Computed values

Compound & Symmetry & Case & Method & Remark & Result & measured \\
\hline
HfZr2Rh3 & P-3m1 & - & DFT (PBEsol) & - & mass density 10.83 g/cc; ΔE vs. competing phases 64 meV atom⁻¹; total DOS at the Fermi energy 0.93 per eV per atom & - \\
orthorhombic Lu6Ni2Sn & Immm, orthorhombic & (011)-oriented surface, no spin & DFT (r2SCAN) & - & electron work function 3.40 eV & - \\
Ag2BeSnSe4 & I-42m & (112) surface & r2SCAN+rVV10 & may be polar & surface energy σ 0.50 J m⁻² & - \\
hexagonal BaRh3Sn2 & P6/mmm, hexagonal & (10-10)-oriented surface & DFT (r2SCAN) & - & surface energy σ 1.19 J m⁻² & - \\
tetragonal Ba3Y2O6 & I4/mmm, tetragonal & (103)-oriented surface & DFT (r2SCAN) & - & surface energy σ 0.79 J m⁻² & - \\
orthorhombic magnesium selenite (MgSeO3) & Pnma, orthorhombic & (001)-oriented surface & r2SCAN+rVV10 & - & ionization energy 6.68 eV & - \\
LiPr2OsO6 & P21/c & - & DFT (r2SCAN) & - & formation energy -2.65 eV/atom & - \\
trigonal Y3Zr2N4 & P-3m1, trigonal & (0001)-oriented surface & DFT (r2SCAN) & - & electron work function 3.54 eV & - \\
tetragonal Sr4Sb2O & I4/mmm, tetragonal & (103)-oriented surface & r2SCAN+rVV10 & - & ionization energy 2.49 eV & - \\
orthorhombic MgSiN2 & Pna21 & no spin & DFT (r2SCAN) & - & theoretical bandgap 4.76 eV & MgSiN2 (wurtzite-type superstructure, orthorhombic, Pna21): band gap = 5.6 eV (powder, X-ray absorption and emission spectroscopy) \\
Zr2Si & I4/mcm & - & phonons alone in r2SCAN, at 300 K & - & r2SCAN electron mean free path at 300 K 9.9 nm & - \\
cubic Lu2MgTe4 & Fd-3m, cubic & - & G₀W₀@r2SCAN (with r2SCAN's spin-orbit coupling added) & - & theoretical direct bandgap E_g,dir (G0W0 with SOC) 1.70 eV; theoretical direct QP gap minus fundamental QP gap (G_0W_0, SOC included) 0.00 eV & - \\
orthorhombic V4Mn3Os & Pmmm, orthorhombic & - & OFR2 & - & formation energy -0.33 eV/atom & - \\
monoclinic RbAgHfTe3 & P2_1/m, monoclinic & - & r2SCAN+rVV10 & - & incompressibility 28 GPa & - \\
tetragonal CuGaSnSe4 & I-4, tetragonal & - & DFT (r2SCAN) & - & mass density 5.36 g/cc; ΔE vs. competing phases 7 meV atom⁻¹; E_coh per atom 3.38 eV/atom & CuGaSnSe4 (tetragonal): density = 5.49 g/cm³ (directly measured) \\
monoclinic CsBaPO4 & P2_1/m, monoclinic & - & diffusion Monte Carlo on cohesion (with LDA's fixed nodes, against r2SCAN) & - & diffusion Monte Carlo correction to the cohesive energy -0.02 eV/atom & - \\